In the lab, unstrained Mn3NPt (Pm-3m) shows a volume of 12.53 Å³/atom (diffraction). When Mn3NPt (space group R-3m) ((10-10) biaxial strain, ε = +1%) is calculated with DFT-PBEsol, the volume per atom is 11.1 Å³ per atom.